DFT results

Formula	Space group	Case	Method	Result	measured
cubic Laves phase LuAl2	Fd-3m	-	rev-vdW-DF2	E_f -0.5 eV atom⁻¹	-
Sn2ZnK2Se6	P4/ncc	-	LDA	E_f -0.7 eV atom⁻¹	-
L12 Pt3Co	-	-	RPBE	μ_spin(Co) 2.17 μ_B; μ_spin(Pt) 0.12 μ_B	ordered moment 1.64 μB (for Co, polarized neutron diffraction), ordered moment 0.26 μB (for Pt, polarized neutron diffraction)
η-Ni2Ti4O	-	-	GGA-PBE	μ_spin(Ti) 0.15 μ_B; μ_spin(Ni) 0.08 μ_B	-
hcp Tm	-	-	optB88-vdW	bulk elastic modulus 48 GPa	bulk modulus 44.5 GPa (hcp, 300 K, adiabatic)
Heusler Pd2LiGe	Fm-3m	-	PBE0	a 6.019 Å	a = 6.01 Å (Heusler (L2_1A type), X-ray diffraction)
fcc Ir	Fm-3m	-	BEEF-vdW	a 3.883 Å	a = 3.831 Å (fcc)
Fe14Y2B	P42/mnm	-	revPBE	E_f -0.1 eV atom⁻¹	-
filled skutterudite Fe4CeP12	-	-	OFR2	magnetic moment per atom 0.0 μB per atom	-
rock-salt TmTe	Fm-3m	4f electrons not frozen in the core	r²SCAN	a 6.256 Å	a = 6.36 Å
zinc-blende ZnS	F-43m	-	revPBE	electronic part of the relative permittivity (εel) 5.84	electronic permittivity 5 (zincblende)
alpha-Sn2Pd	-	-	BEEF-vdW	a 6.655 Å; unit-cell parameter c 25.119 Å	a = 6.491, c = 24.353 Å (diffraction)